First-principles data

HISS+SOC predicts that tetragonal SrAuGe3 (I4mm) (using the SrAuSn3 cell parameters) has a calculated band gap Eg of 0.00 eV. r2SCAN+SOC predicts that rhombohedral Cd2Zn5S5Te2 (R3m) has a calculated band gap Eg of 0.29 eV. DFT (r2SCAN) gives trigonal Sn3Pb2Si3 (P3m1) ((10-10)-plane biaxial strain: -0.5%) a calculated band gap Eg of 0.00 eV. In experiments on Ba2CaWO6 (I4/m), the band gap is 3.6 eV (powder, diffuse reflectance). GW (G₀W₀@PBEsol) predicts that cubic Ba2CaWO6 (Fm-3m) has a calculated band gap Eg of 4.42 eV. PBEsol+D3(BJ) gives BaAuIn3 (I4mm) (+2% biaxial strain in the (110) plane, other dimensions held) a calculated band gap Eg of 0.00 eV. DFT-PBEsol predicts that orthorhombic YLuOs4Si4 (Cmmm) has a calculated band gap Eg of 0.00 eV. Experimentally, Ca2P2O7 (phase not stated) has an optical gap of 8.3 eV. optB88-vdW predicts that Ca2P2O7 (C2/m) has a calculated band gap Eg of 5.19 eV. Experimentally, In5P2As3 (alloy, F-43m) has a band gap of 0.79 eV (film, 77 K, photoluminescence). r2SCAN+D3(BJ) predicts that In5P2As3 (Imm2) has a calculated band gap Eg of 0.43 eV. DFT (LDA) gives tetragonal SrRhGa (P4/nmm) ((001)-plane biaxial strain: -1.5%) a calculated band gap Eg of 0.00 eV. As measured, unstrained AlN (zinc blende, F-43m) has a band gap of 5.34 eV (indirect). hybrid DFT (HSE06) predicts that AlN (F-43m) (+1.5% uniaxial strain along [111], other dimensions held) has a calculated band gap Eg of 4.57 eV. HISS predicts that tetragonal TiLi (P4/nmm) has a calculated band gap Eg of 0.00 eV. DD-r2SCANH+SOC predicts that monoclinic MgCdHg2Se4 (Pm) (using the MgCdHg2S4 cell parameters) (remark: doubtful: a control may not isolate what it is meant to, or may not be quite as described) has a calculated band gap Eg of 1.69 eV. hybrid DFT (HSE06) gives tetragonal MgHfPt4Zn2 (P4/mmm) a calculated band gap Eg of 0.00 eV. In experiments on unstrained C (diamond, Fd-3m), the band gap is 5.5 eV (bulk). GFN1-xTB (tight binding) predicts that rhombohedral graphite (C) (+1.12% [1-100]/[11-20] shear strain) has a calculated band gap Eg of 0.00 eV. DFT-PBEsol gives trigonal WMoSi2C4 (P3m1) (ε = +2% along [0001], all other strain components zero) a calculated band gap Eg of 0.00 eV. DFT-PBEsol predicts that HfTiVSi6 (Cm) has a calculated band gap Eg of 0.00 eV. hybrid DFT (HSE06) gives orthorhombic SrPt3O6 (Cmmm) a calculated band gap Eg of 0.88 eV. hybrid DFT (HSE06) gives hexagonal PtRh5 (P-62m) a calculated band gap Eg of 0.00 eV. hybrid DFT (HSE06) predicts that trigonal ZrVNb2N4 (P3m1) has a calculated band gap Eg of 0.00 eV. SCAN+rVV10 gives Pt6AuMn (Fm-3m) (remark: not the ground state) a calculated band gap Eg of 0.00 eV. MN12-SX predicts that cubic Laves phase TaCr2 has a calculated band gap Eg of 0.00 eV. DFT-PBEsol gives orthorhombic Cu2CdPbS2Te2 (Fmm2) (at a pressure of 2 GPa) a calculated band gap Eg of 0.00 eV. hybrid DFT (HSE06) predicts that rhombohedral La2NiSn (R3m) has a calculated band gap Eg of 0.00 eV. hybrid DFT (HSE06) gives tetragonal Sr2OTe (P4/nmm) (using the Ba2OTe cell parameters) a calculated band gap Eg of 2.87 eV.